Simulation summary

[DD-r2SCANH] Na₂ZnMnCl₆ in R3: net magnetization = 0.5 Bohr magnetons per atom
[r2SCAN] BaMgF₄ in Cmcm: E_form = -4.0 eV/atom
[PET-OMat-S (machine-learned potential)] VCuCd₂ in P4/mmm, at the lattice parameters of VCuGa₂ (remark: doubtful: a control may not isolate what it is meant to, or may not be quite as described): elastic constant C44 = 138.5 GPa
[HSE06] Fe₆GaCd in P4/mmm, at the lattice parameters of Fe₆GaIn (remark: doubtful: it relaxed to a cell whose proportions differ from the given one's by over 8%): calculated band gap Eg = 0.0 eV
[r2SCAN] LiGe₂P₃ in Cm: E_form = -0.1 eV/atom
[r2SCAN-L] LaPt₂Ge₂ in I4/mmm: calculated band gap Eg = 0.0 eV; vs expt.: LaPt2Ge2 (P21/c): band gap = 0 eV (a metal, no gap)
[MACE-MPA-0+D3(BJ) (machine-learned potential)] MgHgZnTe₃ in Imm2, under +1.8% shear between [010] and [001]: strain-induced change in total energy = 0.689 meV/atom, τ = 0.378 GPa
[PET-MAD-S 1.6 (machine-learned potential)] Ba6MgPbO2 in Fm-3m, +2% biaxial strain in the (001) plane, other dimensions held: strain-induced change in total energy = 6.440 meV/atom, half-trace of the in-plane stress tensor (compression negative) = 1.484 GPa
[AM05] NaCl-type CuH: V/N = 7 Å3/atom; vs expt.: CuH (P63mc): volume = 8.36 Å³/atom (diffraction)
[PBEsol] V2Ti3Hf2N7 in R3m: calculated band gap Eg = 0.0 eV
[PBEsol] tetragonal Sr₂CoOsO₆: aggregate shear-wave velocity VS = 2.049 km s⁻¹, elastic Debye temperature θD = 303.4 K
[HSE06] TaWO5 in C2/c, on the lattice of VWO5: average DOS within approximately ±0.4 eV of the Fermi level = 0.274 states/eV per atom
[r2SCAN] LaY4ScO9 in Cm: D_calc = 5.487 g/cm³, avg. NN distance rNN = 2.220 Å, unit-cell parameter a = 13.89 Å, b-axis lattice constant = 3.495 Å, c = 8.614 Å, β (conventional cell) = 98.44 deg
[r2SCAN] Nb₄SO₇ in R3: V/N = 11 Å3/atom
[MACE-MPA-0 (machine-learned potential)] Zr2TiV6Mn3 in Immm, +0.5% uniaxial strain along [001]: V/N = 14 Å3/atom
[SevenNet-0 (machine-learned potential)] Pd₆In₂SnSb in P6̄m2: V/N = 19 Å3/atom
[PBEsol] AgSnSb in P3m1: E_form = 0.1 eV/atom
[PBEsol+SOC] ErAlB₂O₆ in R3̄: calculated band gap Eg = 0.5 eV
[SCAN+rVV10] Ta₄N₅ in I4/m: calculated band gap Eg = 0.0 eV
[PBEsol+SOC] Ir₃Co₂ in I4/mmm: net magnetization = 0.5 Bohr magnetons per atom
[PET-OMat-S (machine-learned potential)] MgHf₂Ni₉ in P4/mmm, +2.4% (001) biaxial strain, out-of-plane dimension fixed: strain-induced change in total energy = 15.41 meV/atom, half-trace of the in-plane stress tensor (compression negative) = 7.750 GPa
[HSE06] HfNi6Ge6 in P6/mmm, +0.75% biaxial strain in the (0001) plane: V/N = 13 Å3/atom
[HSE06] Sr₄Zn₃Ga in Pmm2: frequency of the lowest Γ-point optical mode (negative values denote imaginary frequencies) = 39.36 cm-1
[PET-OMat-S (machine-learned potential)] TiPt₇ in P6̄m2: elastic constant C44 = 53.19 GPa, ν (Hill average) = 0.378, aggregate compressional wave velocity VP = 4.116 km s⁻¹, aggregate shear-wave velocity VS = 1.822 km s⁻¹, elastic Debye temperature θD = 245.0 K
[r2SCAN+D3(BJ)] Bi₃SbSeTe₅ in R3m: mh* (harmonic average over directions) = 0.265 mₑ
[LDA] Sc4BiSe3 in Pmmm, -1.2% uniaxial strain along [010]: average DOS within approximately ±0.2 eV of the Fermi level = 0.576 states/eV per atom
[PBEsol+DMFT] Fe₆In₂SnPb₃ in Imm2, at 9 GPa (remark: not the ground state): largest long-lived d-shell local moment in the paramagnetic state = 1.643 Bohr magnetons, largest instantaneous d-shell magnetic moment = 2.224 Bohr magnetons, quasiparticle mass enhancement = 4.280
[r2SCAN+D3(BJ)] SbCl₅ in P6₃/mmc: V/N = 31 Å3/atom; vs expt.: volume = 32.43 Å³/atom (diffraction)
[SevenNet-l3i5 (machine-learned potential)] PtTi₄Al₅ in P4/m, -1.2% strain applied along the [001] axis (remark: doubtful: it relaxed to a cell whose proportions differ from the given one's by over 8%): strain-induced change in total energy = 0.840 meV/atom, uniaxial tensile stress (negative in compression) = -1.425 GPa
[B3LYP] Cs₂PtF₆ in P3̄m1, under +1.5% shear between [11̄00] and [112̄0]: calculated lowest direct bandgap = 5.061 eV
[r2SCAN+rVV10] Hf₃Ge₂ in P4/mbm: average DOS within approximately ±0.2 eV of the Fermi level = 0.608 states/eV per atom
[PBEsol] Cr3Pb3STe5 in Cm: average DOS within approximately ±0.4 eV of the Fermi level = 0.432 states/eV per atom, spin polarization around the Fermi energy = 63.47 %, largest single-site spin moment (m_max) = 3.658 Bohr magnetons